{"formula": "Sr3Y8CuF32", "sg": "P1", "xc": "r²SCAN0", "calculated band-gap energy [eV]": 6.62}
{"formula": "La6MgO4(PO4)4", "sg": "P-1", "xc": "HSE06", "remark": "without LO-TO splitting", "highest optical phonon frequency at Γ [cm-1]": 1135}
{"formula": "BiIn2O2F5", "sg": "Pnma", "case": "hydrogen interstitial", "xc": "the study of a defect in DD-RSH-CAM (on r²SCAN+rVV10's structures)", "interstitial H donor level below the CBM (DD-RSH-CAM) [eV]": 0.26, "acceptor charge transition level (CTL) of the defect above EV in DD-RSH-CAM [eV]": 4.79, "DD-RSH-CAM energy separation between the deepest defect level and the nearer of the VBM and CBM [eV]": 0.26}
{"formula": "CsTlF3", "sg": "Fm-3m", "xc": "r²SCAN+rVV10", "crystal density [g/cm³]": 6.12, "E_hull (compound itself excluded from the hull) [meV/atom]": 6, "E_coh [eV atom⁻¹]": 3.63}
{"formula": "ZnBe3Se4", "sg": "C2", "xc": "r²SCAN+rVV10", "bulk modulus [GPa]": 78}
{"formula": "scheelite-type YVO4", "sg": "I4_1/a", "xc": "r²SCAN", "cell volume per atom [Å^3/atom]": 11.8, "observed": "YVO4 (I41/amd): volume 13.28 Å³/atom (diffraction)"}
{"formula": "FeGe", "sg": "P4/mmm", "xc": "r²SCAN", "crystal density [g/cm³]": 8.43, "E_hull (compound itself excluded from the hull) [meV/atom]": 346, "E_coh [eV atom⁻¹]": 3.98, "DOS at the Fermi level [per eV per atom]": 0.52}
{"formula": "PdPtIn2", "sg": "P4/mmm", "case": "(103) surface", "xc": "r²SCAN", "remark": "perhaps lowered by a distortion", "E_surf [J m⁻²]": 0.90}
{"formula": "B6O3N4", "sg": "P6_3/m", "case": "gap: G0W0", "xc": "the Bethe-Salpeter equation (on r²SCAN's bands)", "BSE-calculated electron–hole binding energy of the lowest-lying spin-singlet exciton [eV]": 1.150, "energy of the first bright exciton relative to the lowest singlet exciton [meV]": 107, "energy of the first non-dark singlet exciton relative to the lowest singlet [meV]": 107, "total oscillator strength of the first bright excitonic transition [per nm³]": 20.15, "oscillator strength of the first bright exciton along its strongest polarization direction [per nm³]": 30.2, "singlet–triplet energy gap ΔEST [meV]": 175.2}
{"formula": "Pb2Te3", "sg": "C2/c", "case": "(11-1) surface", "xc": "r²SCAN+rVV10", "E_surf [J m⁻²]": 0.31}
{"formula": "MgGaAlO4", "sg": "P4_122", "xc": "r²SCAN", "bulk modulus [GPa]": 206}
{"formula": "Sr3PtO4", "sg": "Pmma", "xc": "HSEsol", "formation energy from the elements [eV atom⁻¹]": -2.36}
{"formula": "CuBe2InTe4", "sg": "I-4", "case": "Sb on Te's site", "xc": "r²SCAN+rVV10, against HSE06's band edges", "acceptor energy level EA measured from the top of the valence band [eV]": 0.44, "min(ET − EV, EC − ET) for the deepest defect level [eV]": 0.44, "acceptor-related emission peak energy [eV]": 1.07, "classical capture barrier [eV]": 2.00}
{"formula": "NiBe", "sg": "Pm-3m", "case": "spin-unpolarized", "xc": "r²SCAN", "crystal density [g/cm³]": 6.48, "E_coh [eV atom⁻¹]": 4.69, "DOS at the Fermi level [per eV per atom]": 0.535, "observed": "NiBe (B2, Pm-3m): density 6.25 g/cm³"}
{"formula": "Ni8Cr2O11", "sg": "P-3", "xc": "r²SCAN+U", "cell volume per atom [Å^3/atom]": 9.3}
{"formula": "GdAg12Cd11Ga12AsTe35", "sg": "Cm", "case": "(001) surface", "xc": "r²SCAN+rVV10", "remark": "may be polar", "E_surf [J m⁻²]": 0.44}
{"formula": "Zr3AlO", "sg": "Cmcm", "xc": "r²SCAN", "bulk modulus [GPa]": 147}
{"formula": "RbTiO(OH)3", "sg": "R-3", "xc": "HSE06", "net magnetization [μ_B/atom]": 0.00}
{"formula": "CuAu2O4", "sg": "I41/a", "case": "(211) surface", "xc": "r²SCAN+U+rVV10", "workfunction [eV]": 6.52}
{"formula": "Mg2OTe", "sg": "Pmmn", "xc": "r²SCAN", "calculated band-gap energy [eV]": 2.29}
{"formula": "CsSc2AsSe2", "sg": "P6_3/mmc", "xc": "r²SCAN+rVV10", "bulk modulus [GPa]": 56}
{"formula": "Zr2AsO2", "sg": "P-3m1", "xc": "r²SCAN", "formation energy from the elements [eV atom⁻¹]": -2.56}
{"formula": "BaCN2", "sg": "Pa-3", "case": "missing nitrogen atom", "xc": "the study of a defect in DD-RSH-CAM (with r²SCAN+rVV10's lattice and size correction)", "anion vacancy donor level below the conduction band minimum (DD-RSH-CAM) [eV]": 1.91, "acceptor charge transition level (CTL) of the defect above EV in DD-RSH-CAM [eV]": 5.13, "DD-RSH-CAM energy separation between the deepest defect level and the nearer of the VBM and CBM [eV]": 1.91}
{"formula": "Cu2CdSnSe3S", "sg": "Cm", "xc": "r²SCAN+rVV10", "cell volume per atom [Å^3/atom]": 23.3}